DFT results

Compound & Symmetry & Case & Functional & Remark & Result & observed \\
\hline
WMo$_2$N$_3$ & P6$_3$/mmc & - & PBEsol & - & volume 9.8 Å³ per atom & - \\
Zr$_3$Al & Pm$\bar{3}$n & - & WC & - & volume 20.5 Å³ per atom & Zr3Al (Pm-3m): volume = 21.18 Å³/atom (diffraction) \\
cubic perovskite YAlO3 & Pm-3m & - & WC & - & mean electron effective mass 0.46 electron masses & - \\
Ir$_3$Ni$_2$Si$_{10}$ & I4/mmm & - & PET-OMat-S (machine-learned potential) & - & formation energy -0.45 eV per atom & - \\
ZrNb$_5$N$_6$ & Cmmm & at 12 gigapascals & PET-MAD-S 1.6 (machine-learned potential) & - & volume 10.6 Å³ per atom & - \\
BaSnO2 & R3m & - & PBE & doubtful & mean distance to the nearest neighbour 2.277 Å & - \\
Y$_2$Fe$_3$GeSi & Pmma & - & PBE & - & lattice constant a 8.755 Å; lattice constant b 3.939 Å; lattice constant c 7.106 Å & - \\
MnPtNi$_6$ & Fm$\bar{3}$m & - & PET-OMat-S (machine-learned potential) & - & longitudinal speed of sound in a polycrystal 5.480 km/s; transverse speed of sound in a polycrystal 2.920 km/s; elastic Debye temperature 427.4 K & - \\
MgCdZn2Si2O8 & C2 & - & r2SCAN & - & computed smallest direct gap 3.277 eV & - \\
HfSiO$_4$ & P$\bar{6}$m2 & +2% biaxial strain parallel to (10$\bar{1}$0) & r2SCAN+D3(BJ)-ATM & - & computed band gap 5.21 eV & unstrained HfSiO4 (amorphous): band gap = 6.0 eV \\
TaTi$_2$PtSi$_4$ & Pmmm & - & PBEsol & - & volume 14.5 Å³ per atom & - \\
Cs2TaNbO6 & Pmm2 & - & PBE & - & volume 18.5 Å³ per atom & - \\
PbHfSb2S2 & P4mm & - & PBE & - & volume 24.9 Å³ per atom & - \\
Ti$_2$N$_2$O & Cmc2$_1$ & (010)-plane biaxial strain: +1.5%, cell clamped out of plane & GLLB-SC & doubtful: the k-points may have missed a band edge, or a crossing of bands & mean electron effective mass 1.10 electron masses & - \\
CsCrS2 & R-3m & - & MACE-MPA-0 (machine-learned potential) & - & elastic constant C44 29.54 GPa; Poisson's ratio (Hill average) 0.249; longitudinal speed of sound in a polycrystal 4.483 km/s; transverse speed of sound in a polycrystal 2.591 km/s; elastic Debye temperature 301.5 K & - \\
stishovite (SiO$_2$) & P4$_2$/mnm & +3% strain along the [100] axis, no transverse cell relaxation & PBEsol & - & lowest optical phonon at the zone centre (negative if imaginary) 228.2 cm⁻¹; mean electronic relative permittivity 3.503 & unstrained SiO2 (amorphous): electronic permittivity = 2.25 \\